Computed values

Compound & Space group & Case & Method & Remark & Result & experiment \\
\hline
GeSi$_2$O$_6$ & C2 & -2% biaxial strain parallel to (001) & DFT (PBE) & doubtful & hole mass (harmonic mean over directions) 3.785 m_e & - \\
Na$_2$GeO$_3$ (sodium germanate) & Cmc2$_1$ & +1.5% biaxial strain parallel to (001) & DFT (PBEsol) & - & volume 14.2 Å³/atom & unstrained Na2GeO3 (Cmc21): volume = 13.83 Å³/atom (diffraction) \\
Ag$_2$CuSn & P$\bar{6}$m2 & pressurized to 4 GPa & DFT (r2SCAN) & - & volume 17.3 Å³/atom & - \\
ZnGaAl & P4mm & - & DFT (PBEsol) & without LO-TO splitting & top optical phonon 256 cm-1 & - \\
cubic cesium lead bromide & - & [110]–[001] shear strain: +3.6% & PBE+D3 & without LO-TO splitting & top optical phonon 99 cm-1 & - \\
Mg2ZnO3 & P3m1 & -2.4% biaxial strain in the (0001) plane & HSE06@PBE & - & calculated smallest direct gap 3.840 eV & - \\
ordered Ga$_{0.5}$Al$_{0.5}$N & P3m1 & - & DFT (PBE) & - & volume 11.2 Å³/atom & - \\
Na2ZnSiO4 & C2221 & - & HSE06@PBE & - & calculated band gap 5.03 eV & - \\
Au$_2$CuSn$_3$ & C2/m & - & r2SCAN+rVV10 & doubtful: it includes the strain energy of another functional's geometry & energy of formation -0.12 eV/atom & - \\
FeSi-type RuSi & P213 & -0.75% biaxial strain in the (001) plane & DFT (r2SCAN) & - & volume 12.9 Å³/atom & - \\
ordered ScIn$_{0.5}$Ga$_{0.5}$O$_3$ & R3 & +1% biaxial strain parallel to (0001) & DFT (r2SCAN) & - & energy relative to the unstrained cell 2.558 meV/atom; mean in-plane stress, positive in tension 3.712 GPa & - \\
ordered Sn$_{0.25}$Ge$_{0.25}$Si$_{0.5}$O$_2$ & Cmm2 & - & SevenNet-l3i5 (machine-learned potential) & - & lowest optical phonon at the zone centre (negative if imaginary) 177.7 cm⁻¹ & - \\
AgLiSb$_2$F$_{12}$ & R$\bar{3}$m & pressurized to 10 GPa & DFT (PBEsol) & - & lattice constant a 5.227 Å; lattice constant c 29.40 Å; density 4.198 g/cm³; mean distance to the nearest neighbour 1.881 Å; shortest distance from F to its first shell of neighbours 1.831 Å; longest distance from F to its first shell of neighbours 1.886 Å & - \\
AgCuPdSn & R3m & at 6 GPa & DFT (r2SCAN) & - & density of states within about 0.2 eV of the Fermi level 0.302 states/eV per atom & - \\
GaB3N2P2 & P-6m2 & - & r2SCAN+rVV10 & - & hole mass (harmonic mean over directions) 0.216 m_e & - \\
ordered MnS$_{0.5}$Te$_{0.5}$ & Cm & - & DFT (LDA) & - & largest spin moment on one atom 3.331 μB & - \\